Computed values

bismuth metaphosphate (P21/c) / r2SCAN meta-GGA / wavenumber of the most intense infrared band: 1174 1/cm / maximum IR mode intensity: 1651 km/mol / total IR intensity: 12099 km/mol / highest infrared-active longitudinal optical mode frequency: 1322 1/cm
Mg2ZnBN3 (P63/mmc), 300 K / r2SCAN meta-GGA / median phonon mean free path for heat conduction: 47 nm / median group speed of heat-conducting phonon modes: 3.4 km s⁻¹ / median heat-carrier lifetime: 13 ps
KNiPS4 (P42/mnm) / r2SCAN+rVV10 and r2SCAN / wavenumber of the most intense infrared band: 596 1/cm / maximum IR mode intensity: 803 km/mol / total IR intensity: 1441 km/mol / highest infrared-active longitudinal optical mode frequency: 618 1/cm
ordered ZnTe0.5S0.5 (P-4m2) / r2SCAN meta-GGA / average phonon frequency of the Zn atoms: 141 1/cm / average phonon frequency of the Te atoms: 124 1/cm / average phonon frequency of the S atoms: 246 1/cm
NbVO4 (P2/c) / r2SCAN+U / lattice vibrational free energy at 50 K: 71 meV per atom / lattice vibrational free energy at 100 K: 70 meV per atom / lattice vibrational free energy at 200 K: 64 meV per atom / lattice vibrational free energy at 298 K: 50 meV per atom / lattice vibrational free energy at 600 K: -26 meV per atom / lattice vibrational free energy at 1000 K: -183 meV per atom
strontium metaborate (P21/c) / r2SCAN meta-GGA / clamped-ion dielectric permittivity ε(∞): 2.90 / ionic part of the relative permittivity: 5.53 / refractive index n: 1.70 / birefringence Δn: 0.012 / sub-bandgap reflectance: 0.068 / high-frequency polarizability α_∞: 6.53 Å³ per formula unit; vs experimental value: SrB2O4 (Pbcn): refractive index 1.65 (powder, at 589 nm, middle principal value, grain immersion)
CuSb2Xe4F20 (I-4) / r2SCAN+rVV10 / lattice vibrational free energy at 50 K: 47 meV per atom / lattice vibrational free energy at 100 K: 42 meV per atom / lattice vibrational free energy at 200 K: 23 meV per atom / lattice vibrational free energy at 298 K: -5 meV per atom / lattice vibrational free energy at 600 K: -129 meV per atom / lattice vibrational free energy at 1000 K: -352 meV per atom
Sc3In3HfSe8 (R-3m), 300 K / r2SCAN+rVV10 / cubic-to-harmonic force ratio in percent at classical thermal displacements: 20 / Γ_4ph as a percentage of Γ_total for heat-carrying phonons: 23 / percentage of lattice thermal conductivity from wave-like tunnelling: 23
CaF2-type cobalt disilicide / r2SCAN meta-GGA / average linear thermal expansion coefficient at room temperature: 8.2 ppm/°C / average linear thermal expansion coefficient between 300 and 1000 K: 9.4 ppm/°C / mean linear CTE at room temperature (full QHA): 8.5 ppm/°C / electronic contribution to the thermal expansion coefficient: 0.1 ppm/°C / thermodynamic Gruneisen parameter (300 K): 1.68 / thermal pressure coefficient at room temperature: 4.7 MPa/K; vs experimental value: linear thermal expansion coefficient 10 10⁻⁶/K
MoB-type tungsten monoboride / r2SCAN meta-GGA / rms atomic displacement of tungsten per Cartesian direction at 0 K: 0.025 angstrom / rms atomic displacement of boron per Cartesian direction at 0 K: 0.053 angstrom
HgZnTe2 (P-4m2) / HSE06 hybrid DFT / clamped-ion dielectric permittivity ε(∞): 9.16 / refractive index n: 3.03 / birefringence Δn: 0.004 / sub-bandgap reflectance: 0.253 / high-frequency polarizability α_∞: 21.8 Å³ per formula unit
cuspidine (Ca4Si2O7F2) / r2SCAN meta-GGA / clamped-ion dielectric permittivity ε(∞): 2.65 / ionic part of the relative permittivity: 5.78 / refractive index n: 1.63 / birefringence Δn: 0.009 / sub-bandgap reflectance: 0.057 / high-frequency polarizability α_∞: 17.2 Å³ per formula unit; vs experimental value: refractive index 1.595 (cuspidine, at 589 nm, single listed index)
Sb2Te2S (R-3m), at 300 K / r2SCAN+rVV10 / cubic-to-harmonic force ratio in percent at classical thermal displacements: 18 / Γ_4ph as a percentage of Γ_total for heat-carrying phonons: 14 / percentage of lattice thermal conductivity from wave-like tunnelling: 13
MgMnTi2O6 (R3) / r2SCAN+U / net magnetic moment μ: 0.00 μB/atom
GdPdP (P63/mmc) / r2SCAN meta-GGA / lattice vibrational free energy at 50 K: 28 meV per atom / lattice vibrational free energy at 100 K: 24 meV per atom / lattice vibrational free energy at 200 K: 2 meV per atom / lattice vibrational free energy at 298 K: -31 meV per atom / lattice vibrational free energy at 600 K: -175 meV per atom / lattice vibrational free energy at 1000 K: -426 meV per atom
Cs2NaInF6 (Fm-3m), electrons / HSE06 + SOC / thermopower S with 1e+18 carriers/cm³ at 600 K: -505 μV/K / thermopower S with 1e+19 carriers/cm³ at 600 K: -309 μV/K / thermopower S with 1e+20 carriers/cm³ at 600 K: -132 μV/K
SrCaZnSbP (Cmc21), 300 K / r2SCAN+rVV10 / median group velocity of heat-carrying phonons along the direction of lowest thermal conductivity: 1.9 km s⁻¹ / median relaxation time of heat-carrying phonons along the lowest-κ direction: 18 ps
MnP4O12 (P21) / r2SCAN+U and HSE06 (remark: signs depend on the cell's orientation) / piezo coefficient d14: 0.4 pC/N / piezo coefficient d16: 1.3 pC/N / piezo coefficient d21: -1.2 pC/N / piezo coefficient d22: 1.6 pC/N / piezo coefficient d23: 2.4 pC/N / piezo coefficient d25: 1.7 pC/N
Y3BiO7 (Cmcm) / HSE06 hybrid DFT / clamped-ion dielectric permittivity ε(∞): 4.15 / refractive index n: 2.04 / birefringence Δn: 0.052 / sub-bandgap reflectance: 0.117 / high-frequency polarizability α_∞: 18.6 Å³ per formula unit
P2Te2O9 (Cc) / r2SCAN meta-GGA / c_V(298 K): 0.475 J/(g K)
AgMgZnF6 (C2/c) / r2SCAN meta-GGA / square root of the a-axis mean-square displacement of Ag at 298 K: 0.087 angstrom / square root of the b-axis mean-square displacement of Ag at 298 K: 0.093 angstrom / √⟨u_c²⟩ of Ag at 298 K: 0.084 angstrom / square root of the a-axis mean-square displacement of Mg at 298 K: 0.088 angstrom / square root of the b-axis mean-square displacement of Mg at 298 K: 0.090 angstrom / √⟨u_c²⟩ of Mg at 298 K: 0.106 angstrom
magnesium heptaboride (Imma) / r2SCAN meta-GGA / phonon cut-off frequency ν_max: 1035 1/cm / average phonon frequency ⟨ω⟩: 643 1/cm / Debye characteristic temperature from the first moment of the phonon spectrum: 1234 K / widest gap in the phonon density of states: 0 1/cm / energy of zero-point lattice vibrations: 119.6 meV per atom / c_V(298 K): 0.979 J/(g K)
erniggliite (Tl2SnAs2S6) / HSE06 + SOC / intrinsic electrical conductivity in the a direction divided by the relaxation time at 900 K: 0.00042 ×10¹⁸ per Ω m s / intrinsic electrical conductivity in the c direction divided by the relaxation time at 900 K: 0.00032 ×10¹⁸ per Ω m s
Ba2GeSe2S2 (P21/m), electrons / HSE06 + SOC / thermopower S with 1e+18 carriers/cm³ at 600 K: -560 μV/K / thermopower S with 1e+19 carriers/cm³ at 600 K: -364 μV/K / thermopower S with 1e+20 carriers/cm³ at 600 K: -187 μV/K / thermopower S with 1e+21 carriers/cm³ at 600 K: -68 μV/K